Formula  Symmetry  Case  Theory  Remark  Result  expt.
Ti2Ir  I4/mcm  -  r²SCAN+rVV10  -  electronic density of states near the Fermi level (within about 0.2 eV) 1.082 states/eV per atom  -
Mg3PtPd8  R-3m  -  PBEsol  without LO-TO splitting  ω_max(Γ) 323 cm^-1  -
Na2O  P4_2/mnm  -  PBEsol  -  average volume per atom 16.5 Å3/atom  Na2O (Fm-3m): volume 14.25 Å³/atom (diffraction)
Li2SrGeSe4  I-42m  -  PET-OMat-S (machine-learned potential)  -  GH 16.90 GPa; E_VRH 43.45 GPa; elastic modulus C11 63.65 GPa; elastic modulus C12 23.01 GPa; elastic modulus C13 24.70 GPa; elastic modulus C33 39.15 GPa  -
Fe2AsI  R3m  -  PBEsol  -  density 6.470 g/cm3; ⟨dNN⟩ 2.437 Å; unit cell dimension a 3.575 Å; length of lattice vector c 21.80 Å; average distance from the I site to its 4 nearest neighbors 2.853 Å  -
PuZn2  Fd-3m  -  r2SCAN  -  average volume per atom 18.7 Å3/atom  volume 19.47 Å³/atom (diffraction)
AgHf2N3  P-3m1  with the lattice vectors of NaHf2N3  LDA  -  conduction-band effective mass 0.89 m_e  -
In2Ga5PBi6  R3m  -  PBEsol  -  formation energy from the elements 0.07 eV/atom  -
Sn3Mg2Se2Te3  Immm  +1.5% biaxial strain in the (001) plane  PBEsol  -  average volume per atom 27.9 Å3/atom  -
β-SnS  -  uniaxial [010] strain of -1.6%  HSEsol  -  computed minimum direct band gap 0.967 eV; median ħω of optical transitions 2.931 eV  unstrained SnS (orthorhombic, Pnma): smallest direct gap 1.3 eV (bulk)
Fe3CoN4  P-43m  -  OFR2  -  electronic density of states near the Fermi level (within about 0.2 eV) 0.472 states/eV per atom  -
Mg2CoPN4  I-42m  -  MACE-MPA-0 (machine-learned potential)  -  formation energy from the elements -0.50 eV/atom  -
Mn3Ru4Zn  R-3m  -  PBEsol  -  electronic density of states near the Fermi level (within about 0.2 eV) 0.753 states/eV per atom; spin polarization around the Fermi energy 59.82 %; largest local spin magnetic moment μ_spin 2.684 μB  -
C8H4Cl2N2  C2/c  -  PBEsol0  -  computed minimum direct band gap 4.294 eV  -
Mo2VSe2Te4  P3m1  +2% biaxial strain in the (0001) plane  r²SCAN+rVV10  -  largest local spin magnetic moment μ_spin 1.407 μB; strain energy Es 7.780 meV atom⁻¹; average in-plane stress (σxx + σyy)/2 (tensile > 0) 2.209 GPa  -
Ru6Co4CuNi  P3m1  -  PBEsol  -  electronic density of states near the Fermi level (within about 0.4 eV) 0.952 states/eV per atom; spin polarization around the Fermi energy -25.28 %; largest local spin magnetic moment μ_spin 1.756 μB  -
NiO2  I4_1/amd  -  RPA@r²SCAN  -  total-energy difference E − E_P-3m1 267.4 meV atom⁻¹  -
TaMo2W3Al2  C2  -  PET-OMat-S (machine-learned potential)  -  GH 107.8 GPa; E_VRH 276.5 GPa; Poisson's ratio νH in the Hill approximation 0.282; aggregate compressional wave velocity VP 5.265 km s⁻¹; transverse acoustic velocity vT in polycrystalline form 2.902 km s⁻¹; ΘD (elastic) 383.2 K  -
NbWSe5  P21/m  +1.6% biaxial strain in the (100) plane  LDA  -  electronic density of states near the Fermi level (within about 0.4 eV) 0.218 states/eV per atom  -
Cr4SbP7  P1  at 20 GPa  r2SCAN  -  average volume per atom 12.2 Å3/atom  -
Cd2Fe3Ge  R-3m  -  PBEsol+DMFT  -  largest persistent d-electron local moment in the paramagnet 1.806 μB; largest unscreened (instantaneous) d-shell local moment 2.296 μB; quasiparticle mass renormalization 4.896  -
Li7Al  P-1  -  MS-B86bl  -  computed band gap 0.00 eV  -
In2Al4N3As3  Cm  -  PBEsol  -  formation energy from the elements -0.45 eV/atom  -
Cs2AgAuS2  Ama2  -  optB88-vdW  doubtful: it includes the strain energy of another functional's geometry  formation energy from the elements -0.78 eV/atom  -
C6H2Br4  P2_1/c  with the lattice vectors of C6H2Cl4  rVV10  -  ⟨dNN⟩ 1.462 Å; average distance from the Br site to the atoms in its nearest-neighbour shell 1.907 Å  -
MgCN2  R-3m  -0.5% biaxial strain in the (11-20) plane  HSE06  doubtful  conduction-band effective mass 0.87 m_e  -
GdAgS2  R-3m  -  MACE-MPA-0 (machine-learned potential)  -  incompressibility 61 GPa  -
SnGe7SeTe7  Cm  -  r2SCAN  -  formation energy from the elements -0.07 eV/atom  -
UAl2  Fd-3m  uniaxial [001] strain of +3%  r2SCAN  -  net spin moment 1.00 μB/atom  -
C6H14N4O6  P2_1/c  +1.5% equibiaxial strain in (100)  rVV10  -  average volume per atom 8.6 Å3/atom  unstrained C6H14N4O6 (P21/c): volume 9.32 Å³/atom (200 K, diffraction)
HgSnSe  P21/m  on the lattice of HgGeSe  LDA  -  computed band gap 0.00 eV  -
C2CuN2Se2  C2/m  at 2 GPa  r²SCAN+D3(BJ)  -  unit cell dimension a 11.51 Å; cell length b 3.469 Å; length of lattice vector c 5.738 Å; density 3.974 g/cm3; ⟨dNN⟩ 1.531 Å; min. N–1NN distance 1.161 Å  -